Calculated properties

r2SCAN run on Zr2NTe in Pmm2, #25, under biaxial strain of +3% in the (100) plane, other dimensions fixed finished: theoretical band gap = 0.0 eV
HSE06@PBE run on B6N5As in R32, #155 finished: theoretical band gap = 2.3 eV
HSE06 run on ScInN2 in C2/m, #12 finished: theoretical band gap = 2.6 eV
GW (G₀W₀@PBE) run on SnGeO4 in Cmmm, #65 finished: theoretical band gap = 2.6 eV
PBE run on Cu2InAlO4 in P2/m, #10, uniaxially strained by +1.5% along [010], zero transverse strain finished: theoretical band gap = 0.9 eV
HSE06@PBE run on InGaSe2 in P-6m2, #187 finished: theoretical band gap = 1.1 eV
PBE run on TiGeSiN4 in Cm (remark: doubtful: so small a gap may close between the k-points) finished: theoretical band gap = 0.0 eV
HSE06+D3(BJ) run on Cs4RuPtF12 in P-3m1, #164 finished: theoretical band gap = 0.0 eV
HSE06 run on 2H-copper aluminum oxide, under biaxial strain of +2% in the (0001) plane, other dimensions fixed finished: theoretical band gap = 3.4 eV
revPBE+D3(BJ) run on rock-salt AlP in Fm-3m finished: theoretical band gap = 0.0 eV; vs experiment: AlP (zincblende, F-43m): band gap = 2.41 eV (298 K, indirect)
WC+SOC run on MgSnCS in R3m, #160 finished: theoretical band gap = 0.0 eV
B3LYP run on CuAu-ordered InGaP2 in P-4m2 finished: theoretical band gap = 1.9 eV; vs experiment: InGaP2 (phase not stated): band gap = 1.83 eV (p-type)
GW (G₀W₀@PBE) run on WSSe in P-3m1, +1% uniaxial strain along [11-20] (remark: doubtful) finished: theoretical band gap = 1.2 eV; vs experiment: WSSe (P3m1): optical gap = 1.89 eV (film, 1 layer, 4 K, reflectance contrast and photoluminescence)
PBE0@PBE run on InGaSeTe, sheet, biaxially strained in plane by +1.2% finished: theoretical band gap = 1.8 eV
GW (G₀W₀@PBE) run on HfO2 (hafnium oxide) in P-3m1, #164, [11-20]–[0001] shear strain: +5.4% finished: theoretical band gap = 6.3 eV; vs experiment: unstrained HfO2 (monoclinic, P21/c): band gap = 5.7 eV
HSE06@PBE run on TaNb2AsO10 in Pm, #6, 16 GPa finished: theoretical band gap = 2.2 eV